## Tl$_{2}$SnS$_{3}$ (thallium tin sulfide) (C2/m, No. 12)
r2SCANh results
computed band gap: 1.73 eV
experimental value: band gap 1.44 eV (monoclinic)

## wurtzite cadmium sulfide (P6$_{3}$mc, No. 186)
GGA-PBEsol results
remark: of the electrons alone, at long wavelengths
RI: 2.50
birefringence Δn: 0.0159
experimental value: refractive index 2.506 (greenockite, at 589 nm, anisotropic crystal), size of the birefringence 0.018 (single crystal, at 650 nm)

## ZnBr2 (I41/acd)
AM05 results
computed band gap: 3.55 eV

## Pb$_{4}$B$_{2}$O$_{10}$S (P2$_{1}$/c, No. 14)
B3LYP results
cell length a: 7.093 Å
b lattice parameter: 16.354 Å
c: 9.807 Å
lattice angle β: 109.39 deg

## 2H-tin disulfide
DFT-LDA results
optical dielectric constant: 8.92
experimental value: electronic permittivity 5.7 (along c, infrared reflectivity)

## chalcopyrite copper iron sulfide
r²SCAN results
remark: the highest polar mode's
TO(Γ) frequency: 361 cm-1

## diyttrium carbide electride (R$\bar{3}$m, No. 166)
LAK results
total magnetic moment per atom: 0.07 μ_B/atom

## NaCl-type lithium iodide
vdW-DF3-opt2 results
shear modulus of a randomly oriented polycrystal: 15.2 GPa
E$_{iso}$: 37.3 GPa
orientation-averaged Poisson's ratio: 0.225
c$_{11}$: 41.8 GPa
c$_{12}$: 13.1 GPa
c$_{13}$: 13.1 GPa
experimental value: shear modulus 10.89 GPa (NaCl structure, polycrystal, 298 K, Voigt-Reuss-Hill average of single-crystal constants, from single-crystal elastic constants), Young's modulus 27.45 GPa (NaCl structure, polycrystal, 298 K, Voigt-Reuss-Hill average of single-crystal constants, from single-crystal elastic constants), Poisson's ratio 0.261 (rock salt, single crystal, 295 K, Hill average of single-crystal constants, ultrasonic pulse), C11 29.07 GPa (NaCl type, single crystal, 295 K), C12 14 GPa (300 K)

## rock-salt sodium fluoride (Fm$\bar{3}$m, No. 225)
r²SCAN results
TO(Γ) frequency: 262 cm-1
experimental value: zone-centre TO phonon 244 cm⁻¹ (cubic)

## rutile MnF2 (P42/mnm)
vdW-DF2 results
spin moment at the Mn site: 4.18 μB
experimental value: ordered moment 5 μB (rutile, for Mn)

## CaMg2 (P63/mmc)
r2SCAN+rVV10 results
volume: 28.1 Å3/atom
experimental value: volume 28.74 Å³/atom (293 K, diffraction)

## BaSn$_{2}$S$_{5}$ (barium tin sulfide) (Pccn, No. 56)
GGA-PBE results
ΔH$_{f}$: -0.85 eV per atom

## hexagonal yttrium indium oxide (P6$_{3}$cm, No. 185)
revPBE results
computed band gap: 2.08 eV
experimental value: band gap 3.8 eV (powder, diffuse reflectance edge)

## CaNb2O6 (Pbcn)
GGA-PBE results
ΔH$_{f}$: -2.87 eV per atom
experimental value: formation enthalpy -2664 kJ/mol (powder, 298.15 K)

## wurtzite zinc oxide
r2SCAN+rVV10 results
compressional wave velocity v$_{p}$: 6.00 km s⁻¹
speed of sound (shear): 2.64 km s⁻¹
Debye characteristic temperature: 390 K
experimental value: longitudinal speed of sound 6.4 km/s (300 K), transverse speed of sound 2.72 km/s, Debye temperature 416 K (wurtzite, extrapolated to 0 K)

## Mo$_{2}$BC (molybdenum borocarbide) (Cmcm, No. 63)
GGA-PBEsol results
cell length a: 3.079 Å
b lattice parameter: 17.349 Å
c: 3.047 Å